Simulation summary

1. Zr3CP (space group Cmcm): PET-OMAD-S (machine-learned potential) shear modulus (VRH average) 94.41 GPa, isotropic Young's modulus in the Voigt–Reuss–Hill (VRH) scheme 235.0 GPa, ν_H 0.245, longitudinal wave speed c_L in a polycrystal 6.552 km s⁻¹, aggregate shear-wave velocity V_S 3.809 km s⁻¹, elastic Debye temperature θ_D 497.6 K
2. RbMnAs (space group P4/nmm): LDA (remark: doubtful: this method may have relaxed the cell to another structure than the given one) V/N 28 Å3/atom; vs experiment: volume = 26.02 Å³/atom (diffraction)
3. Y2CoCrO6 (space group R-3): PBEsol+SOC highest spin magnetic moment among all atomic sites 2.533 μ_B, largest orbital moment magnitude on any atom 0.024 μ_B
4. In4NPAs2 (space group P3m1), P = 4 GPa: r2SCAN relative change in volume ΔV/V_0 -5.062 %
5. VMnIrAu (space group Pmmm): LDA (remark: doubtful) mean density of states in a window of roughly ±0.2 eV centred on E_F 0.629 states/eV per atom, avg. Fermi velocity v_F 3.230 10⁵ m/s, spin polarisation of the electronic states near the Fermi level -35.35 %, shear modulus (VRH average) 139.1 GPa, isotropic Young's modulus in the Voigt–Reuss–Hill (VRH) scheme 349.8 GPa, highest spin magnetic moment among all atomic sites 2.630 μ_B
6. LaCuPb (space group P63mc), -1.5% biaxial strain in the (10-10) plane: vdW-DF-cx mean density of states in a window of roughly ±0.2 eV centred on E_F 0.204 states/eV per atom
7. Sn2ZnO3 (space group P2_1/m): LAK m_h* (harmonic average over directions) 0.749 m_0
8. P3-NaVS2: PBEsol (remark: not the ground state) a-axis length 3.506 Å, c-axis lattice parameter 19.88 Å, theoretical density 3.250 g/cm³, nearest-neighbor distance averaged over all atoms 2.520 Å; vs experiment: a = 3.346, c = 21.02 Å (diffraction)
9. Mg3Y4Ag (space group P4/mmm), (110) plane strained biaxially by -1%: PET-OMat-S (machine-learned potential) strain energy per atom 1.582 meV atom⁻¹, ⟨σ_∥⟩ (tension positive) -0.976 GPa
10. Cu4P6N12O (space group I-43m): PET-OMat-S (machine-learned potential) longitudinal wave speed c_L in a polycrystal 7.342 km s⁻¹, aggregate shear-wave velocity V_S 3.686 km s⁻¹, elastic Debye temperature θ_D 548.9 K
11. Ge5Si10C (space group P3m1): r2SCAN V/N 20 Å3/atom
12. C10H34N4Na2O22P4 (space group P-1): rVV10 (remark: doubtful: the cell isn't fully relaxed) calculated lowest direct bandgap 4.145 eV
13. Ag4CuIn3 (space group P3m1), (11-20) plane strained biaxially by +1.6%: r2SCAN V/N 19 Å3/atom
14. BaNiTe2O8 (space group R-3), spin-parallel state: PBEsol V/N 14 Å3/atom
15. Cu2Ga3Sn (space group Cmmm): r2SCAN (remark: doubtful) theoretical density 7.553 g/cm³
16. ScGa3C3 (space group P6_3/mmc): r2SCAN+rVV10 formation energy per atom -0.1 eV per atom
17. Ti4Ir2Si3Ge (space group Amm2): PBEsol V/N 15 Å3/atom
18. AsSeI (space group C2/m): MACE-MPA-0+D3(BJ) (machine-learned potential) shear modulus (VRH average) 8.26 GPa, isotropic Young's modulus in the Voigt–Reuss–Hill (VRH) scheme 22.12 GPa, ν_H 0.339
19. Au2InAlSSe3 (space group P1): PBE0 threshold energy for strong absorption (10 per micrometer) 4.088 eV, R at 589 nm 19.39 %, refractive index at 589 nm 2.574, extinction coefficient k at 589 nm 0.000, refractive index at 193 nm 2.596, extinction coefficient k at 193 nm 1.831
20. MgSiO3 (space group P2_1/c), (100) plane strained biaxially by +3%: r2SCAN V/N 11 Å3/atom; vs experiment: unstrained MgSiO3 (Pbca): volume = 10.41 Å³/atom (diffraction)
21. Al4AsP3S8Se8 (space group C2): PET-OMat-S (machine-learned potential) V/N 26 Å3/atom
22. MoRu5 (space group Cmmm), +1% biaxial strain in the (001) plane: r2SCAN calculated bandgap energy 0.0 eV
23. In6PBi2Sb3 (space group Cm), [001] axis strained uniaxially by +1%: PET-MAD-S 1.6 (machine-learned potential) V/N 34 Å3/atom
24. K2MnI6 (space group Fm-3m): MS1 formation energy per atom -1.0 eV per atom